K3GdF6 in P2_1/c by DFT (r2SCAN) -> computed band gap 6.32 eV
RbCuZrS3 in Cmcm, on the r2SCAN structure by DD-r2SCANH with spin-orbit coupling -> computed band gap 1.71 eV [experiment: band gap 1.44 eV (diffuse reflectance)]
marcasite-type RuAs2 in Pnnm, on the r2SCAN structure by evGW0 -> computed band gap 0.88 eV [experiment: band gap 0.69 eV (powder, temperature-dependent resistivity)]
BaSnS2 in P2_1/c by HSE06+D3 -> computed band gap 2.37 eV [experiment: band gap 2.4 eV (monoclinic)]
Magnéli phase tetratitanium heptoxide by rev-vdW-DF2 -> computed band gap 0.00 eV [experiment: Ti4O7 (phase not stated): optical gap 0.25 eV (low-temperature phase, absorption onset near 5 um, optical absorption onset)]
trigonal Te in P3121, on the r2SCAN+rVV10 structure by LC-ωPBE -> computed band gap 4.59 eV [experiment: band gap 0.34 eV (300 K)]
FeGe(OH)6 in P1 by HSEsol -> computed band gap 3.31 eV
Ba6BiB3S12 in P21/c by r2SCAN+D3 -> computed band gap 2.90 eV
wurtzite gallium nitride, based on the r2SCAN crystal structure by HISS -> computed band gap 4.05 eV [experiment: band gap 3.4 eV (bulk)]
cubic CsSnCl3 in Pm-3m, on the r2SCAN+rVV10 structure by HLE17 -> computed band gap 1.78 eV [experiment: optical gap 2.83 eV (at room temperature, by diffuse reflectance, on a powder)]
sellaite (magnesium fluoride) by r2SCAN0 -> computed band gap 10.97 eV [experiment: band gap 12.2 eV]
Tl3PS4 (thallium tetrathiophosphate) in Pnma by r2SCAN0 -> computed band gap 3.78 eV [experiment: band gap 2.0 eV (from S K emission and absorption edges, error 0.2 eV, X-ray emission and absorption)]
Hg7InS6Cl5 in P-1, at the r2SCAN+rVV10 geometry by an optimally tuned hybrid with spin-orbit coupling -> computed band gap 2.91 eV [experiment: Hg7InS6Cl5 (triclinic): band gap 2.54 eV]
corundum-type Mg4Ta2O9 in P-3c1, on the r2SCAN structure by G0W0@HSE06 -> computed band gap 7.31 eV
zircon lutetium orthovanadate by vdW-DF3-opt2 -> computed band gap 2.87 eV [experiment: band gap 3.8 eV (single crystal)]
zinc-blende silver iodide by r2SCAN, corrected for spin-orbit coupling -> computed band gap 1.60 eV [experiment: band gap 2.8 eV (zincblende)]
cesium silver bismuth chloride double perovskite by B3LYP -> computed band gap 3.32 eV [experiment: band gap 2.8 eV (indirect)]
beta-NaFeO2-type LGSe, based on the r2SCAN crystal structure by r2SCAN0 -> computed band gap 4.16 eV [experiment: band gap 3.57 eV]
trigonal antimony triiodide, at the r2SCAN+rVV10 geometry by PBEsol with ACBN0's U's -> computed band gap 2.64 eV [experiment: band gap 2.3 eV]
stannite copper cadmium tin selenide by vdW-DF2 -> computed band gap 0.00 eV [experiment: band gap 0.94 eV (stannite, 300 K, direct, average or recommended value)]
CaZn2P2 in P-3m1, based on the r2SCAN crystal structure by G0W0@r2SCAN, plus r2SCAN's shift by spin-orbit coupling -> computed band gap 1.76 eV
2D layered perovskite cesium antimony iodide, at the r2SCAN+rVV10 geometry by hybrid DFT (HSE06) -> computed band gap 1.83 eV [experiment: band gap 2.05 eV (layered perovskite)]
SbSBr (antimony sulfobromide) in Pnma, at the r2SCAN+rVV10 geometry by evGW0 -> computed band gap 2.75 eV [experiment: optical gap 2.2 eV (approximate, light absorption)]
olivine-type Cd2GeO4 in Pnma, on the r2SCAN structure by DD-r2SCANH with spin-orbit coupling -> computed band gap 3.97 eV [experiment: optical gap 3.15 eV (taken as an indirect transition, at an unstated temperature, from photoelectrolysis spectra)]
CsCuS6 in P-1, at the r2SCAN+rVV10 geometry by DD-r2SCANH with spin-orbit coupling -> computed band gap 2.28 eV [experiment: band gap 2.2 eV]
CsGdCdSe3 in Cmcm, at the r2SCAN+rVV10 geometry by LC-ωPBE -> computed band gap 7.75 eV [experiment: band gap 2.6 eV (single crystal, (010) face)]
BeSO4 in I-4 by PBE0 -> computed band gap 9.88 eV
Sr2SnS3F2 in Pnma by r2SCAN+D3 -> computed band gap 2.53 eV [experiment: Sr2SnS3F2 (orthorhombic): band gap 3.06 eV]
Bi3(TeO6)(BO3) in P6_3 by hybrid DFT (HSE06) -> computed band gap 4.11 eV
Sn2P2Se6 (tin selenohypodiphosphate) in P2_1/c, at the r2SCAN+rVV10 geometry by r2SCAN0 -> computed band gap 2.51 eV [experiment: band gap 1.73 eV (single crystal)]
Cr2(SO4)3 (chromic sulfate) in R-3 by r2SCAN+D4 -> computed band gap 2.95 eV
cristobalite-type BPO4 in I-4 by r2SCAN+rVV10 -> computed band gap 8.24 eV